According to r2SCAN+U, monoclinic Fe3NiO5F (space group C2, no. 5) has a density of 5.27 g/cm³ and an energy above competing phases of 29 meV/atom.
At the r2SCAN+rVV10 level, triclinic Ga3CsTe8Cl12 (space group P1, no. 1) shows a shear modulus of 3 GPa and a Young's modulus of 9 GPa.
According to r2SCAN meta-GGA, triclinic HfCdMgLi2O5 (space group P1, no. 1) has a net magnetic moment of 0.00 μB/atom.
At the r2SCAN meta-GGA level, tetragonal Fe4Nb4Ge3Si4 (space group I4/mmm, no. 139) shows a net magnetic moment of 0.00 μB/atom.
According to r2SCAN meta-GGA, tetragonal GaCo3 (space group P4/mmm, no. 123) has a bulk modulus of 187 GPa.
According to r2SCAN meta-GGA, orthorhombic TlVH (space group Pmm2, no. 25) has a density of 9.25 g/cm³, an energy above competing phases of 44 meV/atom, a cohesive energy of 3.17 eV/atom and a states at Fermi level of 0.27 per eV per atom.
According to r2SCAN meta-GGA, the (001) surface of Ti2ON2 (space group C2/m) has a surface energy of 0.91 J/m2.
At the r2SCAN meta-GGA level, cubic Ir2Ba (space group P4_332, no. 212) shows a net magnetic moment of 0.00 μB/atom.
At the SCAN level, orthorhombic ordered Ba0.5Sr0.5CaSi (space group Pmn2_1, no. 31) shows a net magnetic moment of 0.00 μB/atom.
According to HSE06 hybrid DFT, monoclinic NiNa3F6 (space group P2_1/c, no. 14) has a computed least direct gap of 3.18 eV.
According to r2SCAN+U, trigonal CrCuSrF6 (space group P-31c, no. 163) (remark: the magnetic order is undecided) has a largest atomic moment of 2.43 μB, a magnetisation of 0.27 T and a lead of parallel spins over the best other order of 0.0 meV per magnetic atom.
According to r2SCAN+U, monoclinic FeRbO2 (space group P2_1, no. 4) has a gain of the lowest order found, collinear or not, over the try's own of 17.8 meV per magnetic atom, a gain of a non-collinear order with the crystal held of 15.2 meV per magnetic atom, an angle between the nearest spins that lie on no one line of 134 °, a gain of a non-collinear order over the lowest collinear one of 17.8 meV per magnetic atom, a gain of a non-coplanar order over the lowest flat or collinear one of 0.0 meV per magnetic atom and a lead of the lowest order, collinear or not, over parallel spins of 315 meV per magnetic atom.
Experimentally, AuTe2Cl (Cmcm) has a volume of 26.16 Å³/atom (diffraction). According to r2SCAN+rVV10, orthorhombic AuTe2Cl (space group Cmcm, no. 63) has a volume of 26.7 Å³/atom.
At the DFT-LDA level, tetragonal CdCu3As4 (space group I-42m, no. 121) (compare: mixture) shows a volume in LDA of 20.06 Å³ per atom and a formation energy in LDA of 0.277 eV per atom.
According to r2SCAN meta-GGA, monoclinic Pt4PdMn5 (space group C2/m, no. 12) has a density of 13.13 g/cm³, an energy above competing phases of 3 meV/atom, a cohesive energy of 5.02 eV/atom and a states at Fermi level of 0.09 per eV per atom.
At the a learned potential, on a structure that the potential relaxed and DFT didn't level, orthorhombic CuAg4O3 (space group P222, no. 16) shows a volume by a learned potential, on a structure that it relaxed and DFT didn't of 16.49 Å³ per atom, a formation energy by a learned potential, on a structure that it relaxed and DFT didn't of -0.186 eV per atom and an energy above rivals by a learned potential, on a structure that it relaxed and DFT didn't of 61 meV per atom.
According to r2SCAN meta-GGA, orthorhombic IrCrSi2 (space group Pna2_1, no. 33) has a density of 9.13 g/cm³, an energy above competing phases of 61 meV/atom, a cohesive energy of 5.47 eV/atom and a states at Fermi level of 0.39 per eV per atom.
At the r2SCAN meta-GGA level, tetragonal ZnHfSr2 (space group P4/mmm, no. 123) shows a net magnetic moment of 0.00 μB/atom.
According to r2SCAN+U, rhombohedral WFe2O6 (space group R3m, no. 160) has a largest atomic moment of 3.85 μB, a magnetisation of 0.00 T and a lead of parallel spins over the best other order of -194 meV per magnetic atom.
At the r2SCAN meta-GGA level, Ca4VO5 (space group R-3m) shows a density of 3.78 g/cm³, an energy above competing phases of 27 meV/atom and a cohesive energy of 5.73 eV/atom.
At the r2SCAN meta-GGA level, cubic Ga3CoMn4 (space group Im-3m, no. 229) shows a density of 7.33 g/cm³, an energy above competing phases of 31 meV/atom, a cohesive energy of 3.49 eV/atom and a states at Fermi level of 0.23 per eV per atom.
According to DFT (PBEsol), rhombohedral BeCo7Si3 (space group R3m, no. 160) (remark: the magnetic order is undecided) has a largest atomic moment of 1.50 μB, a magnetisation of 0.49 T, a size of the spin polarisation at Fermi level of 42 % and a lead of parallel spins over the best other order of 1 meV per magnetic atom.
At the r2SCAN+rVV10 level, GeV2O7 (space group P21/c) shows a density of 3.93 g/cm³, an energy above competing phases of 21 meV/atom and a cohesive energy of 5.69 eV/atom.
At the r2SCAN+rVV10 level, cubic VCsN2 (space group Fd-3m, no. 227) shows a net magnetic moment of 0.00 μB/atom.
At the r2SCAN+rVV10 level, defect stannite In2ZnSe4 shows a net magnetic moment of 0.00 μB/atom.
According to r2SCAN meta-GGA, LaY2H6 (space group P-62m) has a net magnetic moment of 0.00 μB/atom.
At the r2SCAN meta-GGA level, monoclinic Sc3FeMn2ZnNa3O10 (space group Cm, no. 8) shows a bulk modulus of 116 GPa.
According to r2SCAN meta-GGA, tetragonal Cu3BaO4 (space group P4/mmm, no. 123) (remark: the magnetic order is undecided) has a net magnetic moment of 0.00 μB/atom.
According to a learned potential, on a structure that the potential relaxed and DFT didn't, orthorhombic GeAs2 (space group Pbam, no. 55) has a volume by a learned potential, on a structure that it relaxed and DFT didn't of 23.30 Å³ per atom, a formation energy by a learned potential, on a structure that it relaxed and DFT didn't of -0.052 eV per atom and an energy above rivals by a learned potential, on a structure that it relaxed and DFT didn't of -18 meV per atom.
According to r2SCAN+rVV10, Ti2CN4 (space group P-1) has a formation energy of -1.10 eV/atom.
At the r2SCAN meta-GGA level, monoclinic TaNi2Si (space group P2_1, no. 4) shows a formation energy of -0.59 eV/atom.
At the r2SCAN+rVV10 level, rhombohedral Ge2Te (space group R-3m, no. 166) shows a formation energy of 0.05 eV/atom.